Calculated properties

[hybrid DFT (HSE06)] HfNbCSn, (10-10)-oriented film, ~8 Å thick, outermost Sn replaced by Pb: calculated E_gap = 0.00 eV
[HSEsol] Tl₃Fr₂I₅ [C2/m], (010)-oriented surface, 7.6-Å-thick slab: calculated E_gap = 3.28 eV
[HISS] Pt5PdZn4 [P4/mmm], (101) surface, 11.1 Å film: calculated E_gap = 0.00 eV
[DFT (LDA)] ordered In₀.₆Ga₀.₄As [C2], (100)-oriented surface, 14.0-Å-thick slab: calculated E_gap = 0.82 eV
[DFT-PBEsol] FeCr₄ [C2/m], (010)-oriented surface, 8.0-Å-thick slab: calculated E_gap = 0.00 eV
[HISS] Zr3Ag5 [P4/mmm], (110) surface, 9.4 Å film: calculated E_gap = 0.00 eV
[hybrid DFT (HSE06)] Ir5Rh [Amm2], (110) surface, 4.6 Å film: calculated E_gap = 0.00 eV
[HSE03] In₂Rh₃Mg [P-3m1]: calculated E_gap = 0.00 eV
[r²SCAN0] SnTiHfS₆ [Cm]: calculated E_gap = 2.22 eV
[M06-2X] Se4TeO [C2]: calculated E_gap = 3.61 eV
[SOGGA11-X] GaSb (gallium antimonide): calculated E_gap = 2.04 eV; vs experiment: band gap 0.67 eV
[LMBJ] Ga3BN4 [P-43m]: calculated E_gap = 3.57 eV
[DFT (r2SCAN)] RbNiBr₃ (rubidium nickel tribromide) [P6₃/mmc] (remark: not the ground state): calculated E_gap = 1.75 eV
[v2-sregTM] Ru₁₆IrCo [C2/m]: calculated E_gap = 0.00 eV
[rev-vdW-DF2] ordered SbGaS₀.₅Te₂.₅ [Cm]: calculated E_gap = 0.00 eV
[hybrid DFT (HSE06)] Cr₃Ca₂O₈ [C2/m], (110)-oriented surface, 15.3-Å-thick slab (remark: doubtful: the cells may be in different spin or electronic states, so their differences needn't come from the stated change): calculated E_gap = 1.15 eV
[DFT (r2SCAN)] Sn₅In [Cmmm], (010)-oriented surface, 7.2-Å-thick slab: calculated E_gap = 0.00 eV
[PBEsol+DMFT] VWO₄ [Pbcn], (010)-oriented surface, 11.0-Å-thick slab (remark: not the ground state): calculated E_gap = 1.66 eV
[HISS] Na3H2I [Immm]: calculated E_gap = 5.10 eV
[vdW-DF-cx] Cs2NaVO4 [P21/m]: calculated E_gap = 4.03 eV
[HSE12s] ZrScP₂ [P4/mmm], (110)-oriented surface, 10.5-Å-thick slab: calculated E_gap = 0.00 eV
[DFT (r2SCAN)] FeCuCa₂O₃Se [P4/nmm], (100)-oriented surface, 5.7-Å-thick slab: calculated E_gap = 0.00 eV
[HISS] In5P2AsSb2 [Imm2], (100) surface, 6.5 Å film: calculated E_gap = 1.13 eV
[rev-vdW-DF2] 4H-lead(II) iodide, free-standing 2D crystal, 3-layer-thick film: calculated E_gap = 2.28 eV; vs experiment: PbI2 (P63mc): optical gap 2.58 eV (nanostructure, 3 layers, 3 nm, 4 K, exciton photoluminescence peak wavelength)